DFT results

[GW (G0W0 from HSE06)] indium aluminum phosphide InAlP2 in R3m, +2% biaxial strain in the (11-20) plane: computed Eg^dir = 2.113 eV [measured: Al0.5In0.5P (alloy, F-43m): smallest direct gap = 2.69 eV (film, 5 K)]
[HSE06] sodium lithium zirconium selenide NaLiZrSe3 in C2/m: computed Eg^dir = 2.126 eV
[HSE06] cesium strontium zinc bromide Cs2SrZnBr6 in Fm-3m: computed Eg^dir = 4.134 eV
[HSE06] CuSiAsS in R3m: computed Eg^dir = 1.219 eV, harmonic average of the effective mass of holes over crystal directions = 0.373 mₑ
[r²SCAN] rubidium palladium mercury chloride Rb2PdHg2Cl8 in C2/m, +1.5% shear strain between [010] and [001]: computed Eg^dir = 2.040 eV
[r²SCAN] Be5Se2Te3 in I-4m2, at 6 GPa: computed Eg^dir = 2.146 eV
[GW (G0W0 from HSE06)] CdAlSbSe in R3m: computed Eg^dir = 1.585 eV
[DD-RSH-CAM] AcHgO6I in P312: computed Eg^dir = 4.794 eV
[SCAN] Y4C3 in I-43d: computed Eg^dir = 0.769 eV
[HSE06] MgSiO3 post-perovskite in Cmcm, +1.12% shear strain between [010] and [100]: computed Eg^dir = 7.098 eV, strain-induced change in total energy = 0.229 meV per atom, tangential stress = 0.811 GPa [measured: unstrained MgSiO3 (enstatite, Pbca): band gap = 8.8 eV (300 K, normal-incidence specular reflectance)]
[vdW-DF3-opt1] ZnIn2Se4 in P-42m, +2% biaxial strain in the (001) plane, other dimensions held: computed Eg^dir = 0.731 eV [measured: unstrained ZnIn2Se4 (alloy, I-42m): smallest direct gap = 1.82 eV]
[WC] LiAgAl2S4 in I-4: computed Eg^dir = 2.813 eV
[revPBE0] niobium ruthenium phosphide NbRuP in F-43m: computed Eg^dir = 3.141 eV
[HSE06] half-Heusler HfPtGe in F-43m, at 5 GPa: computed Eg^dir = 2.371 eV
[PBEsol] sodium indium gallium iodide NaIn2GaI4 in P2/m, -1.5% uniaxial strain along [001]: computed Eg^dir = 1.054 eV
[HISS] Cs3VO4 in Imm2, on the lattice of Tl3VO4: computed Eg^dir = 6.378 eV
[PBEsol] Na3Br2Cl in Cmcm: computed Eg^dir = 4.199 eV
[HSE06] NaYSSe in R3m: computed Eg^dir = 3.783 eV
[LDA] indium gallium aluminum phosphide InGaAl2P4 in Amm2: computed Eg^dir = 1.314 eV
[HSEsol] hafnium titanium selenide HfTiSe4 in P2/m, +2% biaxial strain in the (100) plane: computed Eg^dir = 0.651 eV
[r2SCAN0+SOC] K2CaSn2S4 in C2/m, +2.4% biaxial strain in the (100) plane: computed Eg^dir = 2.387 eV
[HSE06+D3(BJ)] Mo3SSe4Te in Cm: computed Eg^dir = 1.847 eV
[HSE06] Al3NPAs in Imm2, at 10 GPa: computed Eg^dir = 1.429 eV
[vdW-DF3-opt2] gallium aluminum phosphide GaAl2P3 in Imm2, at 2 GPa: computed Eg^dir = 1.845 eV